Calculated properties

[r2SCAN+D3(BJ)] MgGa2Se2Te2 in C2 (remark: doubtful): CBM effective mass = 0.31 m0
[DFT-r2SCAN] Sc3N in P6_3/mcm: calculated density = 3.223 g/cc, mean NN distance = 2.207 angstrom, lattice parameter a = 5.681 angstrom, c-axis lattice parameter = 5.488 angstrom, average nearest-neighbor distance at the 6-coordinate N site = 2.207 angstrom
[WC] Sc2ZrS4 in Cmmm: calculated bandgap = 0.00 eV
[r2SCAN+rVV10] YNi3Ag2 in P6/mmm: mean atomic volume = 15.6 Å3/atom
[DFT-PBEsol] Be3Cd3Se2Te4 in P3m1: hole effective mass mh* harmonically averaged over directions = 0.230 m0, GH = 17.80 GPa, modulus of elasticity (Hill average) = 47.64 GPa, elastic constant C11 = 66.06 GPa, elastic constant C12 = 34.75 GPa
[GAM] ordered InP0.25As0.25Sb0.5 in R3m: lowest ω_opt(Γ) (< 0 if imaginary) = 32.53 cm⁻¹
[DFT-PBEsol] α-SnS, uniaxial ε_[001] = +2%, ε⊥ = 0 (remark: doubtful: it relaxed to a cell whose proportions differ from the given one's by over 8%): calculated smallest direct gap = 0.762 eV [measured: unstrained SnS (orthorhombic puckered-layer (Pmcn), Pnma): smallest direct gap 1.28 eV (300 K, polarized reflection/transmission)]
[DFT-PBEsol] L12 CrNi3 in Pm-3m: net magnetic moment μ = 0.54 μB/atom
[PET-OMat-S+D3(BJ) (machine-learned potential)] YTeCl in P4/nmm: elastic constant C44 = 32.98 GPa, Poisson's ratio from the Hill-averaged bulk and shear moduli = 0.289, aggregate compressional wave velocity VP = 4.461 km/s, transverse sound velocity vt of the polycrystalline aggregate = 2.431 km/s, θD^el = 277.6 K
[DFT (LDA)] ScGaAlN3 in I4mm, uniaxial ε_[001] = +1.6%, ε⊥ = 0: calculated bandgap = 0.74 eV
[DFT-r2SCAN] CdIn2Se2Te2 in C2: hole effective mass mh* harmonically averaged over directions = 0.260 m0, ω_max(Γ) of the simulation cell = 198.1 cm⁻¹
[DFT-HSE06] TiRhCuSn in F-43m (remark: doubtful: the gap is so narrow that the bands may be inverted): hole effective mass mh* harmonically averaged over directions = 0.603 m0
[RPA@r2SCAN] Mg2CoZn2Ag in C2/m: formation energy = -0.08 eV per atom
[PBEsol+SOC] Ti3Cd2 in R-3m: near-Fermi-level density of states (DOS, window half-width ≈ 0.2 eV) = 1.165 states/eV per atom, largest atomic spin magnetic moment = 0.697 Bohr magnetons, maximum absolute site-resolved orbital moment m_orb = 0.013 Bohr magnetons
[CHGNet 0.3.0 (machine-learned potential)] Pb4CdSTe4 in R-3m, P = 2 GPa (remark: without LO-TO splitting): highest-frequency Γ mode without LO–TO splitting = 140 cm⁻¹
[rVV10] MgZr2Al in P4/mmm: formation energy = -0.20 eV per atom
[MACE-MPA-0 (machine-learned potential)] Zr4PdAg in Cmmm: GH = 37.73 GPa, modulus of elasticity (Hill average) = 102.2 GPa, Poisson's ratio from the Hill-averaged bulk and shear moduli = 0.354, aggregate compressional wave velocity VP = 4.651 km/s, transverse sound velocity vt of the polycrystalline aggregate = 2.209 km/s, θD^el = 269.3 K
[r2SCAN+SOC] MnTe in I-4m2: net magnetic moment μ = 0.00 μB/atom
[rev-vdW-DF2] rocksalt ScS in Fm-3m, -2.25% uniaxial strain parallel to [001]: lowest ω_opt(Γ) (< 0 if imaginary) = 312.1 cm⁻¹
[rVV10] ordered Hf0.8Zr0.2S1.8Te0.2 in P3m1: near-Fermi-level density of states (DOS, window half-width ≈ 0.4 eV) = 0.203 states/eV per atom
[DFT-PBEsol] ordered Zr4Zn0.5Cd0.5Ga in P422: bulk modulus B0 = 110 GPa
[DFT-HSE06] ordered Sr0.5Ba0.5S0.5Se0.5 in R3m: calculated smallest direct gap = 3.430 eV
[DFT-HSE06] Sr2MgWO6 in P-1: calculated smallest direct gap = 4.518 eV [measured: Sr2MgWO6 (I4/m): band gap 3.6 eV (powder, diffuse reflectance)]
[HSE06+BSE] Sc2PbTiO6 in R3, (0001) biaxial strain, ε = +2.4%: ground-state direct-exciton binding energy = 0.632 eV, energy of the lowest optically active exciton = 3.284 eV, BSE refractive index at 589 nm = 2.471